{"compound": "N", "space_group": "C2221", "system": "under an applied pressure of 2 GPa", "method": "r2SCAN+D3(BJ)", "remark": "without LO-TO splitting", "top zone-centre optical mode [cm-1]": 2419, "measured": "N2 (Pa-3) at ambient pressure: highest zone-centre phonon = 2328 cm⁻¹ (Raman)"}
{"compound": "Mg2Cd3O5", "space_group": "I4/mmm", "method": "r²SCAN", "remark": "without LO-TO splitting", "top zone-centre optical mode [cm-1]": 609}
{"compound": "ZrAu", "space_group": "P4/nmm", "method": "HSE", "remark": "without LO-TO splitting", "top zone-centre optical mode [cm-1]": 220}
{"compound": "InAl2As3", "space_group": "Imm2", "system": "(001) biaxial strain, ε = -1.2%", "method": "r²SCAN", "remark": "without LO-TO splitting", "top zone-centre optical mode [cm-1]": 363}
{"compound": "AlB2-type CrB2", "space_group": "P6/mmm", "system": "+2.25% biaxial strain in the (11-20) plane, other dimensions held", "method": "GGA-PBEsol", "remark": "without LO-TO splitting", "top zone-centre optical mode [cm-1]": 909}
{"compound": "ZnO", "space_group": "P42/mnm", "method": "r2SCAN+D3(BJ)-ATM", "remark": "without LO-TO splitting", "top zone-centre optical mode [cm-1]": 593, "measured": "ZnO (P63mc): highest zone-centre phonon = 551.7 cm⁻¹ (single crystal, 10 K, inelastic neutron scattering)"}
{"compound": "GdB6", "space_group": "Pm-3m", "method": "PET-OMat-S (machine-learned potential)", "remark": "without LO-TO splitting", "top zone-centre optical mode [cm-1]": 1316, "measured": "highest zone-centre phonon = 1279 cm⁻¹ (A1g mode, Raman)"}
{"compound": "BiAsO4", "space_group": "I41/a", "method": "PET-OMAD-S (machine-learned potential)", "remark": "without LO-TO splitting", "top zone-centre optical mode [cm-1]": 759}